Computed values

formula  symmetry  case  functional  remark  result  lab value
Ge2S3Se  -  P substituting for Se in a sheet, 1 in 6  PBE+D3  doubtful  work function Φ 5.94 eV  -
(010) monoclinic AlAuS₃ surface  Cc  film 11.3 angstroms in thickness  GGA-PBE  -  E_vac − E_VBM 6.12 eV  -
(100) orthorhombic MnTiSi₂ surface  Pmn2₁  film 3.8 angstroms in thickness  GGA-PBEsol  -  net magnetic moment μ 0.47 μ_B/atom  -
cubic NiTiSi  F4̄3m  -  MACE-MPA-0+D3(BJ) (machine-learned potential)  -  volume 13.9 Å³/atom  NiTiSi (Pnma): volume 13.19 Å³/atom (diffraction)
orthorhombic Ru₂CoHf₃B₃  Amm2  -  r²SCAN  doubtful: it includes the strain energy of another functional's geometry  formation energy -0.76 eV per atom  -
(100) orthorhombic NiTiSi₂ surface  Pmn2₁  film 5.7 angstroms in thickness  r²SCAN  -  work function Φ 4.48 eV  -
SiO2  P6422  -  HSE  -  theoretical energy gap 7.34 eV  SiO2 (amorphous): band gap 8.9 eV (approximate)
(0001) trigonal CuAu₂ surface  P3̄m1  film 19.8 angstroms in thickness  PW91  -  work function Φ 4.65 eV  -
rhombohedral Zn₃SO₆  R3  Cu_Zn center (site 3 of 3), 1 of 12 replaced  GGA-PBEsol  -  total spin magnetic moment of the cell 0.998 μ_B; largest on-site spin moment 0.547 μ_B  -
trigonal Si₃As₄  P31c  -  PW91  doubtful: it includes the strain energy of another functional's geometry  formation energy 0.11 eV per atom  -
(101̄0) wurtzite boron monophosphide surface  -  film 13.8 angstroms in thickness  HSE06@PBE  -  theoretical Eg (direct) 2.204 eV  BP (F-43m): smallest direct gap 4.25 eV (film, photo- and electroreflectance)
hexagonal NbGaC₂  P6₃mc  V_C (q = 0) center (next to 1 Ga and 3 Nb), 32-atom supercell  GGA-PBE  doubtful  total spin magnetic moment of the cell 0.375 μ_B; largest on-site spin moment 0.052 μ_B  -
tetragonal InSc₃N  P4/mmm  -0.5% biaxial strain in the (001) plane  MS2  -  density of states N(E) averaged over approximately EF ± 0.4 eV 0.450 states/eV per atom  -
PtPdSi2  P21/m  neutral Pd interstitial, under -3% of biaxial strain in the (010) plane (on the ordered crystal's own axes), 32-atom cell  GGA-PBEsol  -  density of states N(E) averaged over approximately EF ± 0.4 eV 0.221 states/eV per atom  -
In4Ga4As3P5  Amm2  -  LDA  -  theoretical energy gap 0.45 eV  -
Ag2S  Cmcm  (010) surface, 13.9 Å film  r²SCAN  -  surface energy per unit area 0.26 J/m^2  -